{"compound": "LuVO4", "space_group": "Cmcm, #63", "method": "r2SCAN", "calculated band gap [eV]": 3.62, "measured": "LuVO4 (I41/amd): band gap = 3.79 eV (normal-incidence reflectance maximum)"}
{"compound": "LuCuZnSe3", "space_group": "R3m", "method": "r2SCAN", "electronic permittivity by r2SCAN": 7.86}
{"compound": "MgNi2P2", "space_group": "I4/mmm", "system": "interstitial H", "method": "r2SCAN", "binding energy of one added H atom [eV]": -1.10, "volume that one added H atom takes up [Å³]": 4.1, "change of the cell's net moment with one H atom added [μB]": 0.00}
{"compound": "Bi2Mg6O9", "space_group": "Aem2, #39", "method": "r²SCAN+U", "calculated band gap [eV]": 1.64}
{"compound": "LiRuO3", "space_group": "C2/m, #12", "method": "HSE06", "calculated least direct gap [eV]": 2.58}
{"compound": "Zn2ZrTi3O10", "space_group": "Pbcm, #57", "method": "r2SCAN", "magnetic moment [μB/atom]": 0.00}
{"compound": "CsWS3", "space_group": "Immm, #71", "system": "(011)-oriented surface", "method": "r²SCAN+rVV10", "surface energy [J/m2]": 0.16}
{"compound": "Cu2Ti6O13", "space_group": "C2/m", "system": "(110) surface, on: cation", "method": "r2SCAN", "adsorption energy of H2O on a metal or metalloid ion [eV]": -0.94, "adsorption energy of NH3 on a metal or metalloid ion [eV]": -1.17, "adsorption energy of H2O on a metal or metalloid ion less that of NH3 [eV]": 0.22}
{"compound": "TiTe", "space_group": "P6_3/mmc, #194", "method": "r²SCAN+rVV10", "formation energy [eV/atom]": -0.78}
{"compound": "Ba5Ga2", "space_group": "Ibam, #72", "method": "r²SCAN+rVV10", "volume [Å³/atom]": 40.4}
{"compound": "RhBi3", "space_group": "Pnma, #62", "method": "r²SCAN+rVV10", "shear modulus [GPa]": 18, "Young's modulus [GPa]": 48}
{"compound": "SrSmCdPSe2", "space_group": "Pnma, #62", "system": "nonmagnetic calculation", "method": "r²SCAN+rVV10", "formation energy [eV/atom]": -1.59}
{"compound": "ZnCrO4", "space_group": "Cmcm, #63", "method": "r²SCAN+rVV10", "volume [Å³/atom]": 11.7}
{"compound": "LiTh2N3", "space_group": "Immm, #71", "method": "r2SCAN", "formation energy [eV/atom]": -1.51}
{"compound": "Ca3Pb4S7", "space_group": "R3", "method": "r²SCAN+rVV10", "volume [Å³/atom]": 24.9}
{"compound": "CaAs2O6", "space_group": "C2/c", "method": "HSE06", "formation energy [eV/atom]": -1.76}
{"compound": "RbW5ReAsTe7", "space_group": "P1, #1", "system": "(001)-oriented surface", "method": "r2SCAN", "remark": "on the Rb side of (001), next to Re", "barrier to splitting gaseous CH4 in r2SCAN [eV]": 0.69, "barrier to splitting adsorbed CH4 in r2SCAN [eV]": 0.80, "transition-state energy for splitting CH4 in r2SCAN [eV]": 0.69}
{"compound": "RuOsTe4", "space_group": "P2/m", "method": "r²SCAN+rVV10", "shear modulus [GPa]": 82, "Young's modulus [GPa]": 202}
{"compound": "W2Se3S", "space_group": "Pnma, #62", "method": "r2SCAN", "volume [Å³/atom]": 21.2}
{"compound": "Zr8B6N4Te", "space_group": "P-6m2", "method": "r2SCAN", "formation energy [eV/atom]": -1.36}
{"compound": "Ag3BiF6", "space_group": "P21/c", "method": "HSE06", "calculated least direct gap [eV]": 4.20}
{"compound": "Cs2HfI4Br2", "space_group": "Imm2, #44", "method": "r²SCAN+rVV10", "formation energy [eV/atom]": -1.60}
{"compound": "CsY10O10", "space_group": "I4/mmm, #139", "method": "r²SCAN+rVV10", "formation energy [eV/atom]": -3.02}
{"compound": "K3Fe2Co10As36", "space_group": "P-3, #147", "method": "r2SCAN", "shear modulus [GPa]": 97, "Young's modulus [GPa]": 230}